ordered Ba$_{0.5}$Sr$_{0.5}$TaO$_{3}$ (Amm2) by PBEsol → average DOS within approximately ±0.2 eV of the Fermi level 0.244 states/eV per atom
PbSi$_{3}$C$_{4}$ (Amm2), Pm-ordered by r2SCAN → computed energy band gap 0.91 eV
NiZrGe$_{2}$ (Pmn2$_{1}$), (001) biaxial strain, ε = +1.5% by PET-OMAD-S (machine-learned potential) → strain energy per atom 5.621 meV per atom, ⟨σ$_{∥}$⟩ (tension positive) 3.726 GPa
CoFeNi$_{2}$ (Pmm2) by PET-OMat-S (machine-learned potential) → isotropic shear modulus μ (Hill approximation) 82.73 GPa, polycrystalline Young's modulus (Hill) 174.5 GPa, ν$_{H}$ 0.054, speed of sound (longitudinal, polycrystalline) 4.472 km/s, transverse wave speed c$_{T}$ in a polycrystalline solid 3.070 km/s, Debye temperature from elastic constants 447.8 K
tungsten(IV) sulfide (WS$_{2}$) (P6$_{3}$/mmc), (0001) biaxial strain, ε = +2% by r²SCAN+D3(BJ)-ATM → strain energy per atom 13.50 meV per atom, ⟨σ$_{∥}$⟩ (tension positive) 5.760 GPa
Cs$_{2}$Rb$_{2}$PBr (R$\bar{3}$m) by PET-MAD-S 1.6 (machine-learned potential) → min. optical phonon freq. at Γ (imag. as negative) 30.56 1/cm
ScBiSb2Se2Te4, sheet, +3% uniaxial strain along a shortest lattice vector by PBE → in-plane lateral strain -0.674 %
Ti$_{3}$SrBa$_{2}$O$_{9}$ (Cmmm), -1.2% uniaxial deformation along [100] by r2SCAN → maximum first-shell Ti–neighbour separation r$_{max}$ 1.995 Å, average transverse strain 0.279 %
AgBr (Cmcm) by r2SCAN → calculated density 6.716 g/cm3, mean nearest-neighbour (NN) spacing 2.856 Å, unit cell dimension a 3.891 Å, cell parameter along the b axis 11.70 Å, lattice constant c 4.079 Å, avg. NN distance at the Ag site (7 neighbors) 2.949 Å [experiment: AgBr (Fm-3m): density 6.47 g/cm³ (single crystal, 293 K)]
Nb$_{2}$LaCsO$_{7}$ (P4/mmm) by r2SCAN → E$_{form}$ -3.16 eV/atom
Hf2SnSiO8 (I-4m2), -1.5% biaxial strain in the (001) plane by LDA → strain energy per atom 6.611 meV per atom, ⟨σ$_{∥}$⟩ (tension positive) -6.251 GPa
PdCoSi4 (P4/mmm), +0.75% biaxial strain in the (001) plane by PBEsol → V/N 14.0 Å^3/atom
niobia (Nb$_{2}$O$_{5}$) (Pmmn) by PBE+D3(BJ) → calculated density 4.477 g/cm3, mean nearest-neighbour (NN) spacing 1.862 Å, unit cell dimension a 3.823 Å, cell parameter along the b axis 12.97 Å, lattice constant c 3.976 Å, avg. NN distance at the Nb site (5 neighbors) 1.973 Å [experiment: Nb2O5 (phase not stated): density 4.7 g/cm³]
ordered In$_{0.75}$Ga$_{0.25}$Te$_{0.5}$Se$_{0.5}$ (C2), (010) biaxial strain, ε = +1.5% by PET-MAD-S 1.6 (machine-learned potential) → V/N 31.1 Å^3/atom
Cd2In3AlO8 (R-3m) by PBEsol → unit cell dimension a 6.425 Å, lattice constant c 15.31 Å, calculated density 6.593 g/cm3, mean nearest-neighbour (NN) spacing 2.063 Å
Al$_{2}$NP (R3m) by PBE+D3(BJ) → min. optical phonon freq. at Γ (imag. as negative) 149.9 1/cm
ordered Sc$_{0.5}$Ga$_{0.5}$N (Imma) by HSE06 → computed energy band gap 1.26 eV
ReSSe (P$\bar{3}$m1) by rev-vdW-DF2 → average DOS within approximately ±0.2 eV of the Fermi level 0.682 states/eV per atom
hexagonal close-packed lutecium by SCAN → average DOS within approximately ±0.2 eV of the Fermi level 1.560 states/eV per atom, average band velocity magnitude at E$_{F}$ 3.243 10⁵ m/s
AlGa$_{2}$As$_{3}$ (P3m1), +2% [11$\bar{2}$0] uniaxial strain, lateral dimensions fixed by GFN1-xTB (tight binding) → strain energy per atom 2.638 meV per atom, stress along the uniaxial loading direction (positive for tension) 1.799 GPa
zirconium silicon sulfide (ZrSiS) (P4/nmm) by PBEsol → V/N 16.6 Å^3/atom [experiment: volume 16.95 Å³/atom (diffraction)]
CeOTe (P3m1), (11$\bar{2}$0) biaxial strain, ε = -0.8% by PBE → maximum atom-resolved spin moment 0.143 μB, strain energy per atom 0.430 meV per atom, ⟨σ$_{∥}$⟩ (tension positive) -0.311 GPa
GeSi$_{2}$O$_{6}$ (C222), (001) biaxial strain, ε = -2.4% by rigid-ion Morse (force field) → V/N 14.6 Å^3/atom
zinc germanium dinitride (ZnGeN$_{2}$) (R3m), ε$_{biax}$ = +1.6% in the (0001) plane, all other strains zero by PBEsol → mean nearest-neighbour (NN) spacing 1.889 Å, shortest N–neighbor distance in the first coordination shell 1.789 Å, maximum first-shell N–neighbour separation r$_{max}$ 2.100 Å
Si$_{6}$GeC$_{5}$ (P31m) by AM05 → computed energy band gap 1.43 eV
L12 TiAl3 (Pm-3m) by PBEsol → calculated density 3.465 g/cm3, mean nearest-neighbour (NN) spacing 2.795 Å, unit cell dimension a 3.952 Å, avg. NN distance at the Ti site (12 neighbors) 2.795 Å [experiment: a = 3.972 Å (metastable L1_2, AuCu3 type, made by splat cooling); TiAl3 (I4/mmm): density 3.3 g/cm³]
ordered W$_{0.5}$Mo$_{0.5}$O$_{3}$ (P4/mmm), at a pressure of 16 GPa by vdW-DF-cx → average DOS within approximately ±0.2 eV of the Fermi level 0.089 states/eV per atom
Ga$_{2}$Al$_{2}$As$_{3}$Bi (Pm), ε$_{biax}$ = +3% in the (001) plane, all other strains zero by PBE → strain energy per atom 18.26 meV per atom, ⟨σ$_{∥}$⟩ (tension positive) 3.518 GPa
ordered RuGe$_{0.75}$Si$_{0.25}$ (R3) by PBEsol → E$_{form}$ -0.40 eV/atom
GeSi$_{2}$C$_{3}$ (I$\bar{4}$m2) by PBE → V/N 11.1 Å^3/atom
ScInN2 (R-3m) by PBE → min. optical phonon freq. at Γ (imag. as negative) 125.7 1/cm
Ni4GeSn (P-6m2) by PBEsol → V/N 12.5 Å^3/atom